We ran RPBE//rev-vdW-DF2 on CHCC(O)CHC on Ir(211) (remark: the same calculation in rev-vdW-DF2 missed its lab check) and found that its formation energy taking CH$_{4}$(g), H$_{2}$O(g) and H$_{2}$(g) as reference states is 7.06 eV. When an O atom (bonded to 1 In and 3 Zn; 1.99 Å from the defect) at interstitial H (charge -1; as a hydroxyl; nearest metals In at 2.6 Å, Zn at 2.6 Å, In at 2.6 Å, In at 2.6 Å and Zn at 2.7 Å) in amorphous oxide with a metal composition of In:Ga:Zn = 2:1:1 is calculated with HSE06 on r2SCAN geometries (remark: such values missed their lab check; a learned potential made the glass; it may ionize in a larger cell; metals trap two of the electrons, and in HSE06 such forms are almost never as stable as charge +1), the ¹⁷O NMR quadrupolar coupling parameter C_Q is -2.34 MHz. When the reaction Hf(NEtMe)4 → C12H31HfN4* + H* (by C-H scission; Hf(NEtMe)4 = tetrakis(ethylmethylamido)hafnium) at a full inhibitor layer of acetylacetone (enol) (bound by Hacac → C5H7O2* + ½ H2; 2.7 per nm²) on bare tungsten(110) (in-plane cell area 1.48 nm²) is calculated with rev-vdW-DF2//r2SCAN+rVV10 (remark: not checked against measurements; a product has no bond to the surface, and might desorb), the ΔE, separated reactants → adsorbed products is 0.06 eV. When polar orthorhombic HfO$_{2}$ (space group 29) with cation-site Al at 12.5% and compensating O vacancies on 3.12% of the O sublattice ((001) layer biaxially strained by -2%, one Hf$_{28}$Al$_{4}$O$_{62}$ quasirandom cell, no configurational averaging) is calculated with GGA-PBEsol (remark: not checked against measurements; a more distorted form of the stress-free polar phase is lower), the tr(ε^S)/3 (static, relative) is 22.5, the out-of-plane static dielectric constant at fixed strain is 26.1, the one third of the trace of the optical dielectric tensor is 4.92, the clamped static relative permittivity along a (long axis) is 18.5, the κ along b (static, fixed strain) is 23.0 and the polar-axis (c) static dielectric constant, strain-clamped is 26.1. When the reaction Rh(CH2CHCH2)(CO)2(g) + 1/4 N2H4(g) → Rh(s) + CH3CHCH2(g) + 2 CO(g) + 1/4 N2(g) is calculated with ωB97M(2) with measured sublimation enthalpies (remark: the same calculation in ωB97M-V missed its lab check), the 298 K reaction enthalpy is -0.06 eV. We ran rev-vdW-DF2 on H2 adsorbed on Pt(111) and found that its H-H bond length of the adsorbed species is 0.76 Å. We ran LAK on r2SCAN geometries on an H atom (neighbours Ga at 1.67 Å (which has 3 O), Zn at 1.69 Å (3 O); nearest O at 2.48 and 2.51 Å; H at 2.27 Å) at an O vacancy holding two H (charge 0; as two H on metals; the missing O was bonded to 3 In and 1 Ga; nearest metals Ga at 1.7 Å, In at 2.1 Å, In at 2.3 Å, In at 2.6 Å and Zn at 3.4 Å) in glassy InGaZnO$_{4}$ (remark: such values missed their lab check, which had only other elements; a learned potential made the glass) and found that its NQCC C_Q for ²H is 0.098 MHz and its η$_{Q}$ is 0.03. When the gas-phase reaction GaEtCl2 → GaHCl2 + C2H4 is calculated with transition-state theory on r2SCAN-D4//PBE0-D3(BJ) (remark: not checked against measurements), the common logarithm of the unimolecular rate coefficient in the high-pressure limit (s⁻¹), 200 °C is -8.3, the common logarithm of the unimolecular rate coefficient in the high-pressure limit (s⁻¹), 300 °C is -4.6 and the common logarithm of the unimolecular rate coefficient in the high-pressure limit (s⁻¹), 400 °C is -2.0. We ran ωB97M-V without VV10//ωB97X-D3(BJ) on gaseous Mo(O)HCl (name: chlorohydridooxomolybdenum) (remark: not checked against measurements) and found that its mean static electronic polarizability volume α′ is 8.65 Å^3. When Mo(N(CH$_{3}$)$_{2}$)4* → Mo(CH$_{3}$NCH$_{2}$)(N(CH$_{3}$)$_{2}$)3* + H* on Si-precovered Mo(110) (11.4 Si/nm²) (slab cell with a surface area of 1.75 nm²) is calculated with rev-vdW-DF2 (remark: this method missed its lab check on clean surfaces' barriers; it binds differently on the clean surface), the coverage-induced shift of the transition-state energy from its clean-surface value, both relative to the gas phase is 2.64 eV. When the first transition state in the aqueous cleavage of the Si-N bond of Si(NH2)2(OH)-NHSiH3 (a cluster model of silicon nitride) by HO2⁻ (keeping its O-O bond) (3 further explicit waters, etchant at 1 mol/L, associative path; at this point: Si-O forms) is calculated with B3LYP-D4/C-PCM, the Si–N(leaving group) distance is 1.728 Å, the magnitude of the imaginary frequency ν‡ is 131 1/cm, the interatomic distance r(Si-O) for the developing bond is 2.489 Å and the angle between the incoming and leaving groups at the reaction center is 85 degrees. When the (As$_\text{Si}$–C$_\text{i}$) defect complex in diamond cubic Si (Fd$\bar{3}$m) (charge +1, C1 symmetry, local vibrational mode: the 2nd highest of 2, mainly a stretch of Si-C) is calculated with PBEsol at r2SCAN's lattice, the ω$_{harm}$ (64-site cell, 1 k-point) is 880 1/cm. We ran PBEsol on r2SCAN geometries on nickel diffusing by the vacancy mechanism in hexagonal WC (P$\bar{6}$m2) (on the C sublattice, in a pair with one C vacancy) (remark: the same calculation in r2SCAN missed its lab check) and found that its E$_{a}$ for diffusion at constant c$_{v}$ is 2.09 eV. We ran r²SCAN on the Pt$_\text{Si}$ defect in 3C-SiC (F$\bar{4}$3m) (remark: this charge state isn't settled) and found that its QTAIM charge of the Pt atom with the defect in the 0 charge state is 0.32 e. We ran r²SCAN on an O atom (bonded to 3 Ga; 2.36 Å from the defect) at an O vacancy (charge 0; the missing O was bonded to 1 In and 3 Ga; nearest metals In at 1.8 Å, Ga at 2.0 Å, Ga at 2.3 Å, Ga at 2.3 Å and Zn at 3.5 Å) in amorphous oxide with a metal composition of In:Ga:Zn = 2:3:1 (remark: not checked against measurements; a learned potential made the glass; with the core hole its sign may differ) and found that its O 1s binding energy shift without final-state effects, relative to the O average in the defect-free film is 0.74 eV and its O 1s binding energy shift without final-state effects, relative to the same atom in the absence of the defect is 0.53 eV. When a pair of neutral La and Hg atoms in vacuum (most stable electronic state found within the spin-unrestricted approach) is calculated with scalar-relativistic r2SCAN (remark: spin-contaminated, so the true ground state's may differ), the number of excess majority-spin electrons at a distance of 1 Å is 1. When orthorhombic HfPdSi (Pnma) (c > a > b) is calculated with r²SCAN, the unit cell dimension a is 6.571 Å, the cell parameter along the b axis is 3.868 Å and the cell length c is 7.563 Å. Measurements on HfPdSi (Pnma) find a = 6.57, b = 3.874, c = 7.565 Å (diffraction, on the paper's own axes). When gas-phase LuCl$_{3}$ fragmenting into LuCl$_{2}$ and atomic chlorine is calculated with PBE0-D3(BJ)//ωB97X-D3(BJ) (remark: not checked against measurements), the dissociation energy at 0 K is 5.10 eV. When a surface O atom (bonded to 3 Al, and to Si of the adsorbate; 0.1 Å above the adsorbate-free surface's top heavy atom) beside the adsorbed product of the step SiMe3(NMe2) → SiMe3* + NMe2* on bare α-Al2O3(0001) (coverage 0.73 per nm²) is calculated with r2SCAN ΔSCF on r2SCAN+rVV10 geometries (remark: its lab check passed, but had no case like this; the product may have lower forms), the O 1s core ionization energy (relative to the vacuum level of the surface with no adsorbate, calibrated using one experimental peak) is 536.57 eV, the XPS chemical shift of O 1s from the substrate component is 1.23 eV, the O 1s CLS in the initial-state approximation, relative to the substrate peak is 1.14 eV and the final-state contribution to the O 1s core-level shift relative to the substrate peak is 0.09 eV. We ran HISS on interstitial molecular O$_{2}$ in amorphous indium gallium oxide (In:Ga = 1:5) (next to a void, where at charge 0 it settles as molecular O$_{2}$ in the triplet state, both O atoms lacking bonds to metal cations) (remark: a learned potential made the glass; not checked against measurements, and a related check on crystals missed; one site in one model; includes a lasting rearrangement of the glass) and found that its correlation energy U including structural relaxation is 0.49 eV. When polar orthorhombic (Pca21) Hf$_{0.5}$Zr$_{0.5}$O$_{2}$ with Lu on 3.12% of the cation sites and Ta on 3.12% of the cation sites (unstressed, disorder represented by a single Hf$_{15}$Zr$_{15}$LuTaO$_{64}$ quasirandom cell) is calculated with DFT-LDA (remark: not checked against measurements), the arithmetic mean of the Voigt and Reuss bulk moduli is 230 GPa and the Hill shear modulus, G$_{H}$ is 114 GPa. When gaseous MoCl4 (name: molybdenum tetrachloride) is calculated with r2SCAN-D4//ωB97X-D3(BJ) (remark: the singlet is spin-contaminated, so the true gap is probably about twice this), the E(singlet) − E(triplet) is 0.41 eV. We ran rev-vdW-DF2//r2SCAN+rVV10 on the reaction MoOCl4 → MoOCl3* + Cl* on non-crystalline RuO$_{2}$ skin on Ru(0001) carrying 3.8 OH groups per nm² (native oxide of ruthenium, modelled) (in-plane cell area 1.57 nm²) (remark: r2SCAN+rVV10 missed its lab check on barriers; a lower path may exist; a structure isn't fully relaxed; its electronic state is in doubt; one patch of a glass that a learned potential made) and found that its E$_{TS}$ relative to the separated reactants is -1.00 eV. We ran scalar-relativistic Hartree-Fock on a pair of neutral N and Sc atoms in vacuum (most stable electronic state found within the spin-unrestricted approach) (remark: the basis may hold a barely bound electron too tightly; unlike r2SCAN's) and found that its number of excess majority-spin electrons at a distance of 0.5 Å is 2.